Experiment gives GeSe (Pnma) an electron affinity of 4.27 eV (ionisation energy less the band gap). With TPSS, we obtain for a 2D sheet of rhombohedral germanium selenide (GeSe) (space group R-3m, #166) (3 layers thick) (remark: doubtful) an electron affinity of 3.47 eV. With HSE12, we obtain for the (11-20) surface of BaZnOS (space group P3m1) (4.0 Å film) an electron affinity of 1.26 eV. With DFT (PBEsol), we obtain for the (100) surface plane of tetragonal BiSrLi (space group P4/nmm, #129) (12.0 Å slab) an electron affinity of 3.22 eV. With vdW-DF3-opt2, we obtain for the (10-10) surface plane of trigonal ZrTl2F6 (space group P-3m1, #164) (21.0 Å slab) an electron affinity of 2.47 eV. Calculations on the (110) surface of cotunnite (PbCl2) (space group Pnma) (7.2 Å film) with DFT (LDA) yield an electron affinity of 3.58 eV. Calculations on the (010) surface plane of monoclinic scandium(III) sulfide (Sc2S3) (space group C2/c, #15) (16.3 Å slab) with WC yield an electron affinity of 4.43 eV. With AM05, we obtain for the (100) surface plane of tetragonal ordered Mg0.4Cd0.2Zn0.4S (space group I-4m2, #119) (5.9 Å slab) an electron affinity of 3.09 eV. With DFT (PBEsol), we obtain for the (110) surface plane of monoclinic strontium metavanadate (SrV2O6) (space group C2/m, #12) (13.4 Å slab) an electron affinity of 4.18 eV. Calculations on a neutral vacant Se site (Va_Se) (next to 3 Bi and 2 Sb) in a sheet of ordered BiSbS1.5Se1.5 (30-atom supercell) with DFT (PBEsol) (remark: doubtful: it relaxed to a cell whose proportions differ from the given one's by over 8%) yield an electron affinity of 4.57 eV. Calculations on the (010) surface of Ca2SnSe4 (space group Pbam) (17.5 Å film) with DFT (r2SCAN) yield an electron affinity of 4.65 eV. With rVV10, we obtain for a sheet of SiS (space group Cmc21) (4 layers) (remark: doubtful: the cells may differ in a second way, such as a distortion that only some of them made, so their differences needn't come from the stated change) an electron affinity of 4.79 eV. With SG4, we obtain for the (010) surface of Cs2LiSb (space group Cmcm) (8.7 Å film) an electron affinity of 0.98 eV. Calculations on the (100) surface plane of tetragonal ScLiK2Cl6 (space group I4/m, #87) (13.8 Å slab) with hybrid DFT (HSE06) yield an electron affinity of 2.95 eV. With AM05, we obtain for the (11-20) surface plane of trigonal LuLiSTe (space group P3m1, #156) (8.2 Å slab) an electron affinity of 2.78 eV. Calculations on the (100) surface plane of tetragonal BiBaLi (space group P4/nmm, #129) (7.5 Å slab) with hybrid DFT (HSE06) yield an electron affinity of 2.13 eV. With hybrid DFT (HSE06), we obtain for the (100) surface plane of monoclinic TiSc4O4Se4 (space group C2/m, #12) (13.1 Å slab) (remark: doubtful) an electron affinity of 3.84 eV.